## ScAlAs2 (P3m1)
PBE results
static dielectric constant: 13

## B2NP (P3m1), +1% uniaxial strain along [0001]
GFN1-xTB (tight binding) results
remark: without LO-TO splitting
highest optical phonon frequency at Γ: 919 cm-1

## CoB (Pnma)
r²SCAN results
remark: doubtful
density of states within about 0.2 eV of the Fermi energy: 0.158 states/eV per atom

## In2GaN2As (P3m1)
PET-OMat-S (machine-learned potential) results
isotropic shear modulus μ (Hill approximation): 34.28 GPa
Hill-averaged Young's modulus: 90.88 GPa
elastic constant C11: 127.9 GPa
elastic constant C12: 64.10 GPa
elastic constant C13: 59.61 GPa
elastic constant C33: 162.5 GPa

## HfVO4 (Pc), no spin
HSE03 results
theoretical electronic band gap: 0.0 eV

## Hf2NbTi2C5 (Imm2)
PBEsol results
volume: 11 A^3/atom

## Ca3P4 (Fdd2)
PBE results
theoretical electronic band gap: 0.8 eV

## anatase titanium dioxide, (100) in-plane biaxial strain of +1.6%
r²SCAN results
direction-averaged hole mass mh (harmonic mean): 1.511 m_0
strain-induced change in total energy: 5.139 meV atom⁻¹
direction-averaged in-plane stress σip (positive for tension): 4.625 GPa
expt.: unstrained TiO2 (anatase, I41/amd): hole mass = 0.8 m_e

## BaPbSr2Hf4O12 (I4/mmm)
PET-MAD-S 1.6+D3(BJ) (machine-learned potential) results
volume: 14 A^3/atom

## Bi4As (I4/mmm)
PBE+rVV10L results
volume: 29 A^3/atom

## thorium titanate (ThTi2O6) (C2/c), uniaxial strain ∥ [010]: +1%
r²SCAN results
remark: without LO-TO splitting
highest optical phonon frequency at Γ: 733 cm-1
expt.: unstrained ThTi2O6 (brannerite (monoclinic), C2/m): highest zone-centre phonon = 765 cm⁻¹ (ceramic, Raman spectroscopy)

## HfTiV2O8 (Cmm2), +2% biaxial strain in the (010) plane
r²SCAN results
unit-cell parameter a: 6.617 Å
b-axis length: 6.502 Å
c-axis length: 6.116 Å
density: 5.757 g cm⁻³
nearest-neighbor distance averaged over all atoms: 1.955 Å
minimum first-shell coordination distance d_min of V: 1.924 Å